First-principles data

rev-vdW-DF2 run on MoPtTe4 (P-6m2) finished: density of states within about 0.4 eV of the Fermi energy = 0.470 states/eV per atom
DFT-PBEsol run on Ru2SnSeS2 (Pc), (010) surface, 18.1 Å film finished: mean NN distance = 2.345 Å, film thickness measured between the outermost atomic centers = 16.81 Å, shortest interatomic distance d_min = 2.201 Å
HSE06@PBE run on beta-TaNO, (001) surface, 7.7 Å film finished: calculated minimum vertical band gap = 3.243 eV; vs expt.: bulk TaNO (P21/c): smallest direct gap 2.67 eV (powder, optical)
PET-OMat-S (machine-learned potential) run on ordered ZnS0.8Se0.2 (R3m), (11-20) surface, 7.7 Å film finished: surface formation energy = 0.35 J m-2
PET-OMat-S (machine-learned potential) run on GeBiScTe4, neutral Te vacancy (next to 3 Ge and 3 Sc) in a sheet, 28-atom cell, from the pure elements finished: defect formation enthalpy ΔHf = 2.31 eV
DFT-PBEsol run on ordered NiGe0.5Si0.5 (Pmm2), (110) surface, 6.8 Å film finished: electron work function = 4.78 eV
DFT-PBEsol run on ReRu3 (P6_3/mmc), neutral Re-on-Ru antisite, 24-atom cell finished: avg. 1NN radial relaxation around the defect (+ outward, − inward) = 0.003 Å, maximum host-atom displacement = 0.015 Å
optB86b-vdW run on NiCuAl2 (P4/mmm), (110) surface, 4.1 Å film finished: electron work function = 4.82 eV
PBE+D3(BJ) run on β-GaSe (P63/mmc), sheet, 1 layer finished: calculated minimum vertical band gap = 2.169 eV; vs expt.: bulk GaSe (P63/mmc): smallest direct gap 1.97 eV (powder, diffuse reflectance)
DFT-PBEsol run on cementite-type Pd3P, (010) surface, 11.1 Å film finished: calculated energy band gap = 0.00 eV; vs expt.: bulk Pd3P (Fe3C type, oP16, Pnma): band gap 0 eV (a metal, no gap)
SevenNet-l3i5 (machine-learned potential) run on LaSc2S4I (P4/mmm), neutral S vacancy, 32-atom cell, from the pure elements finished: defect formation enthalpy ΔHf = 2.21 eV
DFT (r2SCAN) run on ordered Ge0.5Si0.5O2 (Cmmm), Ta at the Ge position, 1 in 4 finished: net spin magnetisation per cell = 1 μB, highest spin magnetic moment among all atomic sites = 0.722 μB
DFT-PBEsol run on Zn2SSe (R3m), (11-20) surface, 7.8 Å film finished: CBM depth below vacuum = 3.69 eV
DFT-PBEsol run on W6Mo (P-1) finished: cell volume per atom = 15.6 Å³/atom
DFT-PBE run on Ge5Si (Imm2), (010) surface, 18.2 Å film, hydrogen-capped finished: ionisation energy = 4.38 eV
DFT (r2SCAN) run on matlockite-type SrFBr (P4/nmm), (100) surface, 4.2 Å film finished: surface formation energy = 0.30 J m-2
WC run on MnCo (P-6m2), (11-20) surface, 6.1 Å film (remark: doubtful) finished: calculated energy band gap = 0.00 eV
MACE-MPA-0 (machine-learned potential) run on ScInO3 (R3c) (remark: without LO-TO splitting) finished: top zone-centre optical mode = 606 1/cm
DFT-PBEsol run on Ba2SrCaTi4O12 (I4/mmm) (remark: doubtful: the cell and its end members may not have kept one structure) finished: mixing enthalpy with respect to P4/mmm BaSrTi2O6 and P4/mmm BaCaTi2O6 = 0.340 meV atom⁻¹
PBE+D3(BJ) run on ZrSeTe (P3m1), two-dimensional structure, 4 layers (remark: doubtful) finished: electron work function = 4.87 eV
DFT-PBEsol run on CrTiHfN3 (Imm2) finished: cell volume per atom = 9.9 Å³/atom
DFT-PBEsol run on CoNi2Si6 (I4/mmm), (100) surface, 3.8 Å film finished: mean NN distance = 2.284 Å, film thickness measured between the outermost atomic centers = 2.055 Å, shortest interatomic distance d_min = 2.262 Å
hybrid DFT (HSE06) run on cubic BP, (110) surface, 16.0 Å film finished: ionisation energy = 5.94 eV
HSE06@PBE run on HfGeO4 (Cmmm), (100) surface, 13.2 Å film finished: calculated minimum vertical band gap = 2.703 eV